Calculated properties

zinc-blende GaAs (F-43m)
functional: DFT-LDA
calculated direct gap Eg,dir: 0.452 eV
experiment: band gap 1.43 eV (zincblende)

zinc metastannate (ZnSnO₃) (R32, #155)
functional: r²SCAN
average electron effective mass: 0.22 m_e

defect pyrochlore CsW₂O₆, +2% biaxial strain in the (001) plane
functional: GGA-PBE
average volume per atom: 16 Å³ per atom

Mg₂TiSiO₆ (Cm, #8)
functional: rigid-ion Morse (force field)
remark: without LO-TO splitting
highest optical phonon frequency at Γ: 881 1/cm

PbMnSe2 (I41/amd)
functional: GGA-PBE
calculated direct gap Eg,dir: 0.709 eV

titanium orthosilicate (TiSiO₄) (Cmmm, #65)
functional: r²SCAN+D3(BJ)
calculated bandgap: 1.5 eV

ZrPtGe (zirconium platinum germanide) (F4̄3m, #216)
functional: GGA-PBE
average volume per atom: 20 Å³ per atom
experiment: ZrPtGe (Pnma): volume 16.91 Å³/atom (295 K, diffraction)

Ta-Cu compound TaCu (R3̄m, #166), +1.5% biaxial strain in the (0001) plane
functional: ADP (force field)
remark: doubtful: it relaxed to a cell whose proportions differ from the given one's by over 8%
strain energy per atom: 4.413 meV/atom
mean biaxial stress (tension positive): 2.903 GPa

Ag₂Mg₂CS (P4mm, #99), on the lattice of Na2Mg2CS
functional: WC
average electron effective mass: 0.14 m_e

Rb₂Li₂TeSe₃ (P3m1, #156), at 0.5 GPa
functional: GLLB-SC
remark: doubtful
mh* (harmonic average over directions): 1.606 m_e

W₂Mo₂S₇Se (Pm, #6)
functional: PBE+D3(BJ)
average volume per atom: 18 Å³ per atom

AlBiFe₂O₆ (aluminum bismuth iron oxide) (R3, #146), on the lattice of ScBiFe2O6
functional: r²SCAN+rVV10
magnetic moment: 1.0 μ_B/atom

WSO₆ (P4/mmm, #123)
functional: GGA-PBE
mass per unit volume: 5.210 g/cm³
mean NN distance: 1.781 Å
a: 3.744 Å
cell parameter along the c axis: 7.093 Å
average S-site bond length (6 nearest neighbors): 1.791 Å

ScAlNb₂O₈ (scandium aluminum niobium oxide) (C222, #21)
functional: HSE
calculated bandgap: 3.1 eV

TbLa₂Mn₃Ge₇ (terbium lanthanum manganese germanide) (Amm2, #38)
functional: GGA-PBE
a: 4.473 Å
lattice parameter b: 4.462 Å
cell parameter along the c axis: 26.08 Å

Na3As-type sodium phosphide
functional: GGA-PBE
calculated direct gap Eg,dir: 0.416 eV